Crystal, Symmetry, System, Method, Result, measured
monoclinic Pt3SeS2, C2/c, -, DFT (r2SCAN), theoretical VBM–CBM gap 0.6 eV, -
hexagonal Mn3Ge, P63/mmc, -, DFT (r2SCAN), stabilisation energy of non-collinear magnetic order with respect to the lowest-energy collinear order 113.2 meV per magnetic atom; noncollinear stabilization energy with the crystal structure held fixed 117.4 meV per magnetic atom; energy gain of noncoplanar order over the lowest coplanar or collinear state 0.0 meV per magnetic atom; energy gain of the lowest magnetic state found (collinear or noncollinear) over the trial's own order 113.2 meV per magnetic atom; spin-spin angle θ_ij of the nearest noncollinear pair 120 deg; resultant moment per magnetic site with spin orientations relaxed 0.00 μ_B, -
rock salt scandium monosulfide, -, -, linear response in r2SCAN, electron-phonon coupling parameter λ_el-ph 0.89, "electron–phonon coupling constant = 0.61 (rocksalt, ceramic, by McMillan's formula, specific heat with McMillan formula)"
rhombohedral Ti9B2N8, R-3m, -, "r2SCAN, from the optical spectrum", conduction-electron plasma energy 5.64 eV, -
tetragonal barium palladium phosphide Ba4PdP2, I-42d, "temperature: 600, bands: hse06, carriers: electrons, doping: 19", "AMSET without the carriers' screening of phonons (r2SCAN's bands fitted to HSE06's, with spin-orbit coupling)", "AMSET-predicted Seebeck coefficient α at 600 K for 10¹⁹ cm⁻³ electron doping -387 μV K⁻¹; AMSET-calculated power factor (PF) at 600 K, maximised over electron concentration 11.0 μW/(cm K²); n-type PF_max at 600 K (AMSET, best axis) 28.6 μW/(cm K²); n-type power factor anisotropy at 600 K (AMSET, best-axis peak over worst-axis value at the same doping) 12.9; maximum n-type thermoelectric figure of merit at 600 K for an assumed κ_L 0.49", -
Li2AlC, R3m, -, DFT (r2SCAN), magnetization M 0.0 μB per atom, -
orthorhombic Ti2GeO6, Pnnm, -, DFT (r2SCAN), electronic dielectric constant 5.82; minimum optical phonon frequency at q = 0 85 cm-1; maximum zone-center phonon frequency with LO-TO splitting 830 cm-1; lowest IR-active phonon frequency 116 cm-1; Δn(0) 5.60, -
rhombohedral neodymium thorium nitride Nd3Th4N7(12-32), R3, -, DFT (r2SCAN), specific surface energy 1.1 J/m2, -
hexagonal Tm-Mg-Ga compound TmMgGa, P-62m, -, r2SCAN with the coupling to phonons, linear specific heat coefficient at the r2SCAN level 0.79 mJ/(mol K²), -
cubic nitrogen(III) fluoride(100), Fd-3, -, r2SCAN+rVV10, specific surface energy 0.0 J/m2, -
hexagonal chromium disulfide, P63/mmc, spin-restricted, HSE06+D3, theoretical VBM–CBM gap 1.2 eV, -
orthorhombic cadmium zinc oxide CdZnO2, Pna21, -, DFT (r2SCAN), ΔH_f -1.4 eV/atom, -